Formula & Space group & System & experiment & Functional & Volume per atom [Å³ per atom] \\
\hline
SmLiSe2 & R-3m & - & - & r2SCAN+rVV10 & 23.9 \\
PtMgNaSi & P63mc & - & - & DFT-r2SCAN & 19.3 \\
TiFeCoSb & F-43m & - & - & DFT-r2SCAN & 13.8 \\
Al2MgLa & Cmmm & - & - & DFT-r2SCAN & 24.7 \\
orthorhombic nickel germanide & Pnma & non-spin-polarized & NiGe (Pnma): volume 13.40 Å³/atom (diffraction) & DFT-r2SCAN & 13.3 \\
HgAgTlTeSe & Pnma & - & - & DFT-r2SCAN & 29.5 \\
MgMo2O7 (magnesium dimolybdate) & R-3m & - & MgMo2O7 (P21/c): volume 15.68 Å³/atom (diffraction) & r2SCAN+U & 20.9 \\
InFeSr2O5 & Ima2 & - & - & DFT-r2SCAN & 14.1 \\
La4C2Cl5 & Immm & - & - & r2SCAN+rVV10 & 24.5 \\
Cu2O(SO4) (copper oxysulfate) & Fddd & - & Cu2O(SO4) (C2/m): volume 11.94 Å³/atom (diffraction) & DFT-r2SCAN & 11.1 \\
Nb3FeSe6 & P6322 & - & - & DFT-r2SCAN & 20.4 \\
CaC2 (calcium acetylide) & C2/m & - & CaC2 (P-1): volume 16.32 Å³/atom (diffraction) & DFT-r2SCAN & 16.2 \\
ThMn2 & Fd-3m & - & - & DFT-r2SCAN & 20.5 \\
BaMn2Ge2 & I4/mmm & - & - & DFT-r2SCAN & 21.9 \\
MnBa3O4 & Pmn21 & - & - & r2SCAN+rVV10 & 21.1 \\
PtPoI8 & C2 & - & - & r2SCAN+rVV10 & 39.1 \\
NiMnF4 & I41md & - & - & r2SCAN+U & 12.2 \\
MnAs2O7 & C2 & - & - & r2SCAN+U & 11.6 \\
dolomite-type CaSnB2O6 & - & - & volume 10.96 Å³/atom (diffraction) & DFT-r2SCAN & 11.0 \\
CaCrAs & P4/nmm & - & - & DFT-r2SCAN & 20.9 \\
CuOs9 & P-6m2 & - & - & DFT-PBE & 14.2 \\
Au7KRb2 & Cmmm & - & - & DFT-r2SCAN & 27.2 \\
Zr6Ta3Mo2C9 & I4/mmm & - & - & DFT-r2SCAN & 12.8 \\
PdMnSi & P-62m & - & - & DFT-PBE & 14.1 \\